Computed values

| formula | symmetry | case | functional | remark | result | experiment |
|---|---|---|---|---|---|---|
| rhombohedral In5P2AsSb2 | R3m, no. 160 | - | r2SCAN+rVV10 | doubtful: it includes the strain energy of another functional's geometry | formation energy -0.24 eV per atom | - |
| InGa5N6 | Cm | Sb substituting for N (site 1 of 6), 1 in 18 | DFT-PBE | - | lattice constant a 12.43 Å; lattice constant b 3.316 Å; lattice constant c 7.962 Å; mean distance from the doped site to its 4 nearest neighbours 2.486 Å; change in volume per atom 5.988 % | - |
| tetragonal LiLaVO4 | P4/nmm, no. 129 | - | DFT-r2SCAN | - | largest spin moment on one atom 0.747 μB | - |
| tetragonal NaNbO3 | P4/mbm, no. 127 | - | DFT-PBEsol | - | formation energy -2.60 eV per atom | NaNbO3 (orthorhombic perovskite, Pbcm): formation enthalpy = -1299 kJ/mol (powder, 298 K, oxide melt solution calorimetry with thermochemical cycle) |
| rhombohedral Ge7Si3 | R3m, no. 160 | - | DFT-PBE | - | theoretical widest gap near the Fermi level 0.396 eV; theoretical gap between filled and empty levels 0.396 eV | - |
| ReAg2Cl6 | R-3 | - | SCAN | - | largest spin moment on one atom 2.375 μB | - |
| tetragonal AgCuSn(001) surface | I4/mmm, no. 139 | film thickness 6.6 Å | PET-OMAD-S (machine-learned potential) | - | surface energy 0.71 J/m² | - |
| monoclinic BaSrCd4P4 | C2/m, no. 12 | - | PBE+D3(BJ) | - | theoretical widest gap near the Fermi level 0.793 eV; theoretical gap between filled and empty levels 0.793 eV | - |